Computed values

La6Ge2SeS3 (C2/m)
functional: r2SCAN+rVV10
volume: 27.7 Å³/atom

Pd4CuIn (C2/m)
functional: DFT-r2SCAN
volume: 15.1 Å³/atom

C14H14N2O2S (P-1)
functional: r2SCAN+rVV10
volume: 9.4 Å³/atom

P-phase NaNbO3 (Pbcm)
functional: DFT-r2SCAN
volume: 11.9 Å³/atom
experiment: volume = 11.88 Å³/atom (diffraction)

SrAg8Al4 (I4/mmm)
functional: DFT-r2SCAN
volume: 18.2 Å³/atom

Ba2BiMgS5 (Cmc21)
functional: r2SCAN+rVV10
volume: 26.5 Å³/atom

C4H8AgN3S (P21/m)
functional: r2SCAN+rVV10
volume: 10.6 Å³/atom

Ca3Cu3(AsO4)4 (C2)
functional: r2SCAN+U
volume: 13.5 Å³/atom
experiment: Ca3Cu3(AsO4)4 (P21/c): volume = 12.87 Å³/atom (diffraction)

CsRbKBi (F-43m)
functional: r2SCAN+rVV10
volume: 42.9 Å³/atom

RbBaAg2Te4 (I4mm)
functional: r2SCAN+rVV10
volume: 31.7 Å³/atom

YScAg4 (P4/mmm)
functional: DFT-r2SCAN
volume: 19.9 Å³/atom

YPdSn (P-62m)
functional: DFT-r2SCAN
volume: 21.7 Å³/atom

PtHg4 (Im-3m)
functional: DFT-r2SCAN
volume: 24.8 Å³/atom
experiment: volume = 23.67 Å³/atom (diffraction)

Pd2Ag (C2/m)
functional: DFT-r2SCAN
volume: 15.7 Å³/atom

Ti2NiIrCu2Al2 (P-4m2)
functional: DFT-r2SCAN
volume: 13.4 Å³/atom

Zr4CoGe3 (Pm)
functional: DFT-r2SCAN
volume: 18.4 Å³/atom